[PET-OMat-S (machine-learned potential)] simple cubic elemental tin: average volume per atom = 29.4 Å³ per atom [expt.: Sn (I41/amd): volume 27.06 Å³/atom (298 K, diffraction)]
[DFT-PBE] NbNi9Ga2 (P4/mmm): calculated band-gap energy = 0.00 eV
[MS2] BiBa₂NbO₆ (P4/mmm, No. 123): density of states within about 0.2 eV of the Fermi energy = 0.123 states/eV per atom
[PBEsol+D3] buetschliite (K₂CaC₂O₆), under uniaxial strain of +3% in the [1-100] direction: electron band mass = 1.17 mₑ
[PET-OMat-S (machine-learned potential)] NbMoN₂ (Pmm2, No. 25): bulk modulus B0 = 341 GPa
[DFT (LDA)] ScFeBC (P4mm, No. 99): total magnetic moment per atom = 0.35 μB/atom
[GW (G0W0@PBE)] ZrO₂ (zirconium(IV) oxide) (I4₁/amd, No. 141), cell parameters taken from TiO₂: calculated direct band gap = 5.754 eV [expt.: unstrained ZrO2 (monoclinic, P21/c): smallest direct gap 5.3 eV (electron energy loss spectroscopy)]
[DFT-PBE] Co4Pd (Cmcm), -3% uniaxial strain along [100]: total magnetic moment per atom = 1.45 μB/atom
[rSCAN] Ta3Ga2 (P4/mbm): average volume per atom = 16.5 Å³ per atom
[SevenNet-0 (machine-learned potential)] fluorite-type barium difluoride (remark: without LO-TO splitting): maximum zone-center phonon frequency (no LO-TO splitting) = 233 cm-1 [expt.: highest zone-centre phonon 240.9 cm⁻¹ (fluorite, single crystal, 300 K, Raman spectroscopy)]
[DFT-PBEsol] GaAl₂P₃ (I-4m2, No. 119): cell parameter a = 3.862 Å, c = 16.37 Å, mass density = 2.946 g cm⁻³, ⟨dNN⟩ = 2.363 Å, minimum first-shell distance around Al = 2.365 Å, first-shell Al bond distance (max.) = 2.367 Å
[GW (G0W0@PBE)] Ga2AlAs3 (P3m1), +0.8% biaxial strain in the (0001) plane: calculated band-gap energy = 1.03 eV
[DFT-PBEsol] pyrochlore cadmium pyrotantalate, biaxially strained by +3% in the (001) plane: calculated band-gap energy = 1.75 eV [expt.: unstrained Cd2Ta2O7 (Fd-3m): band gap 3.35 eV]
[DFT-PBEsol] Li₂TaNbSe₆ (R-3, No. 148): average volume per atom = 21.0 Å³ per atom
[DFT-PBE] CoNi2Si6 (Immm): cell parameter a = 3.824 Å, b = 5.409 Å, c = 11.45 Å, mass density = 4.835 g cm⁻³, ⟨dNN⟩ = 2.329 Å
[HSE06@PBE] γ-YPS (P2₁/c, No. 14): calculated direct band gap = 6.752 eV